ordered CdS₀.₅Se₀.₅ (space group P-4m2), P-4m2 ordered phase, 33% dissimilar pairs
functional: LDA
relative energy vs. I212121 ordering: 0.926 meV/atom

Bi2 Te3, free-standing 2D crystal, biaxial in-plane strain ε = +0.75%
functional: PBE
remark: without LO-TO splitting
highest-frequency Γ mode without LO–TO splitting: 139 cm⁻¹

Mo1 Nb2 Se8 V1 (space group Pm)
functional: PBEsol
remark: doubtful
volume: 19.8 Å^3/atom

Cu5 O4 Tl3 (space group C2)
functional: MACE-MPA-0 (machine-learned potential)
bulk modulus K: 29 GPa

Se4 Sn1 Zr1, free-standing 2D crystal, biaxial in-plane strain ε = -2.4%
functional: PBEsol
lowest zone-center optical phonon frequency (negative if imaginary): 21.04 cm⁻¹

Ge7 Pb1 (space group P3m1)
functional: PBE
near-Fermi-level density of states (DOS, window half-width ≈ 0.2 eV): 0.124 states/eV per atom

F4 Fe1 K1 Na1 (space group I4mm)
functional: PBEsol
lattice constant a: 4.131 Å
c lattice constant: 12.10 Å
mass density: 3.119 g/cc
nearest-neighbor distance averaged over all atoms: 2.118 Å
minimum first-shell coordination distance d_min of K: 2.429 Å
longest K bond length in the first coordination shell: 2.939 Å

Ga1 N4 Sc2 Y1 (space group Cm), under 16 GPa
functional: GLLB-SC
electron effective mass: 0.36 mₑ

Hg4 Se1 Te4 Zn1 (space group I-4)
functional: Stillinger-Weber (force field)
single-crystal elastic constant C44: 19.00 GPa
Poisson's ratio (Hill): 0.343
isotropic aggregate VP: 2.953 km s⁻¹
polycrystalline transverse sound velocity: 1.444 km s⁻¹
elastic Debye temperature θD: 153.0 K

Hf1 Mo3 N6 W2 (space group P-3m1)
functional: r2SCAN
near-Fermi-level density of states (DOS, window half-width ≈ 0.4 eV): 0.374 states/eV per atom

RbKDy2S4 (space group C2/m), -1% biaxial strain in the (001) plane
functional: SevenNet-0 (machine-learned potential)
elastic strain energy: 1.559 meV/atom
mean in-plane normal stress in the tension-positive convention: -0.940 GPa

Se8 Ta3 V1, free-standing 2D crystal
functional: LDA
calculated energy gap: 0.00 eV

Al1 B1 N4 Sc2 (space group Pm), fixed Ga₂AlBN₄ cell
functional: MS2
calculated energy gap: 1.78 eV

Pd1 Se2 (space group Pa-3), +1.5% equibiaxial strain in (110)
functional: PBEsol
volume: 20.1 Å^3/atom
experimental value: unstrained Pd1 Se2 (Pbca): volume = 21.20 Å³/atom (diffraction)

Ge1 Sb2 Se1 Te3, free-standing 2D crystal, +1% uniaxial strain along the shortest lattice vector, other dimensions fixed
functional: HSE06
remark: doubtful
electron affinity (EA): 4.76 eV

Hf1 O4 Sn1 (space group Cmmm), -1.5% [010] uniaxial strain
functional: PBE
remark: doubtful
minimum first-shell coordination distance d_min of O: 2.075 Å
longest O bond length in the first coordination shell: 2.096 Å

rutile GeO₂ (space group P4₂/mnm), -1.5% [001] uniaxial strain
functional: PBEsol
static dielectric constant κ: 14.0
experimental value: unstrained GeO2 (P42/mnm): static permittivity = 14.5 (single crystal, in the basal plane, infrared reflectance)

Cd2 Mg3 O8 Zn3 (space group P3m1), +1.5% [1-100] uniaxial strain
functional: PBE
mean ε_trans: -0.504 %

ordered Ge₀.₁₂₅Si₀.₈₇₅C (space group Cm), fixed SnSi₇C₈ cell
functional: PBEsol
reciprocal of the direction-averaged inverse hole effective mass: 0.674 mₑ

Mg1 S1 (space group F-43m)
functional: HSE06
calculated energy gap: 4.44 eV

breithauptite (NiSb)
functional: PBEsol
lowest zone-center optical phonon frequency (negative if imaginary): 133.7 cm⁻¹

S1 Te1 W1, free-standing 2D crystal, biaxial in-plane strain ε = +1%
functional: PBE0@PBE
remark: doubtful
electron affinity (EA): 2.67 eV

Cd1 Ge1 Te4 Tl2 (space group I-42m)
functional: PBEsol
volume: 30.3 Å^3/atom
experimental value: volume = 31.08 Å³/atom (175 K, diffraction)

κ-Co3AlC (space group Pm-3m)
functional: WC
volume: 10.1 Å^3/atom

Al3 In1 Mg2 O8 (space group R-3m), -4.5% equibiaxial strain in (10-10)
functional: SevenNet-l3i5 (machine-learned potential)
volume: 10.1 Å^3/atom

Mg (space group Im-3m)
functional: PBE
remark: doubtful
avg. Fermi velocity vF: 11.05 10⁵ m/s

C2 Ge4 Si5 Ta1 (space group Pm)
functional: PET-MAD-S 1.6 (machine-learned potential)
bulk modulus K: 101 GPa

InGaSSe (space group R3m), -1.5% uniaxial strain along [11-20]
functional: r2SCAN+D3(BJ)
mean ε_trans: 0.399 %

Ge1 S2 (space group P4₂/nmc)
functional: PBE+D3
volume: 22.6 Å^3/atom
experimental value: Ge1 S2 (I-42d): volume = 22.88 Å³/atom (diffraction)

Cu1 Sm1 Sn1 (space group P6₃mc)
functional: PBEsol
mass density: 8.222 g/cc
nearest-neighbor distance averaged over all atoms: 2.797 Å
lattice constant a: 4.556 Å
c lattice constant: 7.475 Å
⟨d⟩ from the Sm site to its 14 NNs: 3.304 Å
experimental value: a = 4.551 Å (single crystal, single-crystal X-ray diffraction)

Hf1 Mn1 (space group P-6m2)
functional: MACE-MPA-0 (machine-learned potential)
remark: not the ground state; doubtful: it relaxed to a cell whose proportions differ from the given one's by over 8%
volume: 16.5 Å^3/atom

Sc1 Zn1 (space group Pm-3m), fixed ZnEr cell
functional: PBE
nearest-neighbor distance averaged over all atoms: 3.103 Å
⟨d⟩ from the Sc site to its 8 NNs: 3.103 Å